ScAlSb2 in P63mc, No. 186 by r2SCAN → a-axis length 4.258 Å, lattice parameter c 14.40 Å, density 4.632 g/cm³, mean NN distance 2.691 Å, average nearest-neighbor distance around Sc (CN = 6) 3.014 Å
CaLaCu2Si2Ge2 in Amm2, No. 38, 1:1 superlattice by PBEsol → volume 18.4 Å^3/atom
CsPbP in R3m, No. 160 by WC → theoretical bandgap 0.58 eV
Pd2AlCu in Pmma, 2 + 2 superlattice by SevenNet-0 (machine-learned potential) → volume 14.0 Å^3/atom
TaCoIr in Pmmm, No. 47, 1:1 superlattice by r2SCAN → density 17.08 g/cm³, mean NN distance 2.640 Å, a-axis length 3.774 Å, unit-cell edge length b 3.779 Å, lattice parameter c 11.78 Å, average nearest-neighbor distance around Ir (CN = 12) 2.703 Å
A-type yttrium sesquioxide in P-3m1, No. 164 by HSE06 → theoretical bandgap 5.77 eV [experiment: Y2O3 (bixbyite, Ia-3): band gap 5.5 eV]
ScTiGe in P4/nmm, No. 129 by PET-OMat-S (machine-learned potential) → isotropic shear modulus μ (Hill approximation) 53.32 GPa, Young's modulus (Voigt–Reuss–Hill average) 134.5 GPa, elastic stiffness constant C11 145.7 GPa, elastic stiffness constant C12 81.90 GPa, elastic stiffness constant C13 47.84 GPa, elastic stiffness constant C33 201.1 GPa
CsNaZn2AsP in P4mm, 1 + 1 superlattice by PET-OMat-S (machine-learned potential) → volume 26.3 Å^3/atom
ZnSbP in R3m, No. 160 by PBEsol → volume 19.9 Å^3/atom
Ca2Cu2BiSb in P-4m2, No. 115, 1:1 superlattice by HSE06 → theoretical bandgap 0.24 eV
VWNi8 in Pmmm, 1 + 1 superlattice by PBEsol (remark: doubtful: the average over energy may be far from the value at the Fermi level itself, and can even change the other way) → density of states within about 0.4 eV of the Fermi energy 1.391 states/eV per atom
CdZn2Sb2 in P-3m1, No. 164 by WC → density of states within about 0.4 eV of the Fermi energy 0.296 states/eV per atom
HfTiN in P2/m by LDA (remark: doubtful: it includes the strain energy of another functional's geometry) → formation energy per atom -1.49 eV atom⁻¹
ZrTaV4 in Pmma, 2 + 2 superlattice by HSE06 → VRH Poisson's ratio 0.393, polycrystalline longitudinal sound velocity 5.216 km/s, polycrystalline transverse sound velocity 2.194 km/s, θD from the mean sound velocity 295.9 K
Ga4P2AsSb in I-4, No. 82 by SevenNet-0 (machine-learned potential) → isotropic shear modulus μ (Hill approximation) 25.95 GPa, Young's modulus (Voigt–Reuss–Hill average) 68.27 GPa, elastic stiffness constant C11 88.68 GPa, elastic stiffness constant C12 47.48 GPa, elastic stiffness constant C13 48.00 GPa, elastic stiffness constant C33 90.17 GPa
BaMg2CuIn in I4mm, No. 107 by vdW-DF2 (remark: doubtful: it includes the strain energy of another functional's geometry) → formation energy per atom -0.21 eV atom⁻¹
AlB2-type titanium diboride by RPA@r²SCAN → formation energy per atom -1.05 eV atom⁻¹ [experiment: formation enthalpy -328 kJ/mol (298 K, calorimetry)]
Ni6SnSb in P-6m2, 1 + 1 superlattice by PBEsol → volume 12.4 Å^3/atom
InAl2NP2 in P3m1, No. 156 by r2SCAN → hole effective mass (harmonic mean over directions) 0.304 m0, optical transition energy (median) 5.274 eV
PNBr2 in Cmc21, No. 36 by HSE06+D3 → volume 29.2 Å^3/atom [experiment: PNBr2 (Pnma): volume 26.63 Å³/atom (diffraction)]
Zr2TaSb in P4/mmm by RPA@r²SCAN → formation energy per atom -0.41 eV atom⁻¹
Ca6SiGeO2 in P4/mmm, No. 123, 1:1 superlattice by MS1 → volume 21.4 Å^3/atom
Zr2Ti2IrCu in Pmm2, No. 25, 2:2 superlattice by HSE06 → density of states within about 0.4 eV of the Fermi energy 0.525 states/eV per atom
BaSr2TeSe2 in Cc, No. 9 by PBEsol → formation energy per atom -1.94 eV atom⁻¹